DFT (PBEsol) run on RbKNaAs (rubidium potassium sodium arsenide) in F-43m finished: cell volume per atom = 30 Å³/atom
DFT (PBEsol) run on La-Pt-Al compound La2PtAl3 in R-3m, pressure: 2 GPa finished: electronic DOS in a window of about ±0.2 eV centered on the Fermi energy = 0.537 states/eV per atom
DSH run on CdInGaSe2Te2 in C2, ε_[001] = -2.4%, uniaxial finished: theoretical bandgap = 2.0 eV
hybrid DFT (HSE06) run on Ag2LiInBr2Cl4 in P1 finished: theoretical bandgap = 3.0 eV
PET-MAD-S 1.6 (machine-learned potential) run on rock-salt HfN, +2.4% uniaxial deformation along [111], cell otherwise fixed finished: strain-induced change in total energy = 6.849 meV per atom, uniaxial tensile stress (negative in compression) = 7.890 GPa
PET-OMAD-S (machine-learned potential) run on Y-Cu-Zn compound Y3CuZn2 in P-3m1 finished: lowest optical phonon frequency at Γ (imaginary shown as negative) = 67.84 cm^-1
HISS run on Zn3GaAlS6 in R3m finished: theoretical minimum direct band gap = 0.843 eV
DFT (PBEsol) run on La3Te2S in P-3m1, pressure: 6 GPa finished: ab-plane electron-phonon resistivity at 300 K = 28.93 μΩ cm, phonon-limited resistivity along the c axis at 300 K = 25.75 μΩ cm, EPC constant λ = 0.353, electron mean free path at 300 K = 6.272 nm
vdW-DF-cx run on CsIrS2 (cesium iridium sulfide) in R-3m finished: lowest optical phonon frequency at Γ (imaginary shown as negative) = 67.95 cm^-1
rVV10 run on ordered Ge0.5Sn0.5SSe in Cm, keeping the ZrSnS2Se2 lattice (remark: without LO-TO splitting) finished: highest optical phonon frequency at Γ = 284 cm^-1
DFT (PBEsol) run on VMoWS4 (vanadium molybdenum tungsten sulfide) in Cm (remark: not the ground state) finished: K_0 = 99 GPa
DFT (r2SCAN) run on monoclinic Cu2GeS3 in Cc, +1.5% biaxial strain in the (010) plane finished: cell volume per atom = 19 Å³/atom
HLE16 run on alpha-CdP2, ε_[010] = -0.5%, uniaxial finished: mean clamped-ion dielectric constant = 7.157, polarization-averaged long-wavelength refractive index = 2.675; vs measured: unstrained CdP2 (P43212): refractive index = 3.422 (single crystal, at 632.8 nm, in the basal plane, 293 K); unstrained CdP2 (tetragonal): electronic permittivity = 7.7 (single crystal, along c, 300 K, infrared reflectivity oscillator fit)
PBEsol+U run on CsLiZnS2 (cesium lithium zinc sulfide) in I-4m2 finished: cell volume per atom = 22 Å³/atom
PBE0 run on CsCl-type KH in Pm-3m, (001) plane strained biaxially by +1.2% finished: lowest optical phonon frequency at Γ (imaginary shown as negative) = 367.9 cm^-1
DFT (r2SCAN) run on AuInS4 (gold indium sulfide) in C2/m finished: formation energy = -0.2 eV/atom
DFT (r2SCAN) run on Ta-W compound Ta5W2 in R-3m finished: cell volume per atom = 17 Å³/atom
DFT (r2SCAN) run on ordered Sn0.5Ge0.5S2 in I-4 finished: total (electronic + ionic) dielectric constant = 8
DFT (r2SCAN) run on NaLiScMnSe4 in P2/m finished: magnetic moment = 0.5 Bohr magnetons per atom
LDA (VWN) run on Ti3Mg2 in R-3m, -2.4% biaxial strain in the (0001) plane finished: magnetic moment = 0.3 Bohr magnetons per atom
SevenNet-l3i5 (machine-learned potential) run on Mg-Ti-Cu-Zn compound MgTiCuZn in F-43m finished: formation energy = -0.1 eV/atom
DFT (LDA) run on Ga3NAs2 in P3m1, pressure: 3 GPa finished: electronic DOS in a window of about ±0.2 eV centered on the Fermi energy = 0.091 states/eV per atom
DFT (r2SCAN) run on CsInBr2 (cesium indium bromide) in R-3m finished: lowest optical phonon frequency at Γ (imaginary shown as negative) = 23.82 cm^-1, mean clamped-ion dielectric constant = 3.427, polarization-averaged long-wavelength refractive index = 1.851, birefringence (n_e − n_o) = -0.087
r2SCAN+D3(BJ) run on TeS2 in P-3m1, +1.5% biaxial strain in the (0001) plane finished: cell volume per atom = 25 Å³/atom